DFT results

Au substituting for Pt in LaPtPdGa2 (space group Cmme) (1 in 6) was studied in MACE-MPA-0 (machine-learned potential) (remark: doubtful), where its substitution energy equals 0.86 eV.
Within DFT (LDA), the Cs2Te3(100) surface (space group Immm) (6.6 Å film) is found to have an electron work function of 3.85 eV.
Within PBEsol+DMFT, the (10-11) surface of NiCu (space group R-3m) (4.3 Å film) is found to have a maximum PM-phase persistent d-shell moment of 0.443 μ_B, a maximum equal-time d-shell moment of 1.028 μ_B and a quasiparticle mass enhancement of 3.062.
Within rev-vdW-DF2, the NaO3(010) surface (space group Imm2) (16.2 Å film) is found to have an average DOS within approximately ±0.2 eV of the Fermi level of 0.350 states/eV per atom.
Within PBEsol+DMFT, Cs2CuAgCrTe4 (space group Cm) is found to have a maximum PM-phase persistent d-shell moment of 3.541 μ_B and a maximum equal-time d-shell moment of 3.730 μ_B.
Within DFT (LDA), the Na2ZnSiSe4(100) surface (space group I-4) (6.7 Å film) is found to have an electron affinity of 3.55 eV.
TiTa2Ge3Si3 (space group C2) was studied in DFT-r2SCAN, where its average volume per atom equals 15.1 Å3/atom.
A neutral Mn-site vacancy in MnAl2 (space group Fddd) (24-atom cell) was studied in DFT-PBEsol, where its average DOS within approximately ±0.4 eV of the Fermi level equals 0.604 states/eV per atom, its spin polarisation near the Fermi level equals -45.68 %, its net spin magnetic moment per cell equals 4.947 μ_B and its largest on-site spin moment equals 1.969 μ_B.
Within DFT-HSE06, Ag on the Na site (site 1 of 2) in Na2PbCdCl6 (space group R3) (1 in 8) is found to have a substitution energy of 2.69 eV.
the CdSnCl6(11-20) surface (space group R-3) (9.4 Å film) was studied in HSE12, where its ionisation energy equals 8.82 eV.
Within SevenNet-0 (machine-learned potential), a neutral Sr-site vacancy in Sr2RuGa3 (space group P6_3/mmc) (36-atom cell, from the pure elements) is found to have an E_f of 0.90 eV.
Ge6TeSe3S2 (space group P1) was studied in rev-vdW-DF2, where its average volume per atom equals 24.1 Å3/atom.
Within DFT-r2SCAN, Y on the Sr site in Ba5Sr4Ca4 (space group P-1) (1 in 8) is found to have an average DOS within approximately ±0.4 eV of the Fermi level of 1.371 states/eV per atom.
the PtAg3(010) surface (space group C2/m) (7.1 Å film) was studied in r2SCAN+SOC, where its electron work function equals 4.36 eV.
Zr on the Nb site (next to 12 Co, 1 Nb and 3 W) in TaNb2WCo8 (space group P3m1) (1 in 6) was studied in MACE-MPA-0 (machine-learned potential), where its substitution energy equals -0.19 eV.
Ni on the Zr site in Zr2Si (space group I4/mcm) (1 in 16) was studied in DFT-HSE06, where its average DOS within approximately ±0.4 eV of the Fermi level equals 0.484 states/eV per atom.
Within DFT (LDA), CsAsH (space group C2/m) is found to have a calculated largest Eg near the Fermi energy of 0.450 eV and a calculated E_gap (HOMO-LUMO) of 0.450 eV.
Within DFT-HSE06, Se substituting for Br in a sheet of CaOBr (1 in 8) is found to have a substitution energy of 2.72 eV.
Within PBEsol+SOC, the U2Ir2In(100) surface (space group P4/mbm) (3.8 Å film) is found to have an average DOS within approximately ±0.2 eV of the Fermi level of 2.376 states/eV per atom, a largest on-site spin moment of 1.478 μ_B and a magnitude of the largest atomic orbital magnetic moment of 1.450 μ_B.
KThCuS3 (space group Cmcm) was studied in DSH, where its calculated largest Eg near the Fermi energy equals 3.798 eV and its calculated E_gap (HOMO-LUMO) equals 3.798 eV. Experimentally, it has a band gap of 2.95 eV (optical measurement).
The (100) surface of B2NP (space group Pmn21) (7.2 Å film) was studied in HISS (remark: doubtful: it includes the strain energy of another functional's geometry), where its surface formation energy equals 0.23 J/m2.
The (11-20) surface of TiPd2In (space group P63/mmc) (8.7 Å film) was studied in DFT-r2SCAN, where its average distance from each atom to its closest neighbor equals 2.598 Å, its vertical distance between the film's topmost and bottommost nuclei equals 6.725 Å and its smallest interatomic separation equals 2.530 Å.
Within TASK, a neutral H vacancy (site 1 of 3) in LiH3NI (space group P21) (24-atom cell) is found to have a net spin magnetic moment per cell of 1 μ_B.
Within optB88-vdW, VMoSe3Te (space group Imm2) is found to have a net magnetic moment μ of 0.15 μB per atom.
Ni6SnTeSe (space group I4mm) was studied in BEEF-vdW, where its average DOS within approximately ±0.2 eV of the Fermi level equals 0.660 states/eV per atom.
Within DFT-r2SCAN, a neutral B-site vacancy in CaCo3B2 (space group P6/mmm) (36-atom cell) is found to have an avg. 1NN radial relaxation around the defect (+ outward, − inward) of 0.037 Å and a largest host-atom relaxation distance of 0.084 Å.
the Se(100) surface (space group Cmcm) (12.4 Å film) was studied in DFT-PBEsol, where its surface formation energy equals 0.30 J/m2. Experimentally, Se (P3121) has a mean surface energy of 0.291 J/m² (sessile drop).
Mg4ScRh5 (space group P4/mmm) was studied in SevenNet-0 (machine-learned potential), where its average volume per atom equals 15.7 Å3/atom.
A (110) film of ZrTaRu (about 11 Å thick, with Co for the outermost Ru) was studied in DFT-PBEsol, where its electron work function equals 3.93 eV.
Within DFT-r2SCAN, the (001) surface of CsBeF3 (space group P212121) (12.9 Å film) is found to have an ionisation energy of 7.57 eV.
Cs2BaZnCdS4 (space group Cm) was studied in DFT-PBEsol, where its E_f equals -1.22 eV per atom.
Cl substituting for O (site 4 of 5) in Na2H4NiSe2O10 (space group P-1) (1 in 20) was studied in DFT-r2SCAN, where its net spin magnetic moment per cell equals 5 μ_B and its largest on-site spin moment equals 1.723 μ_B.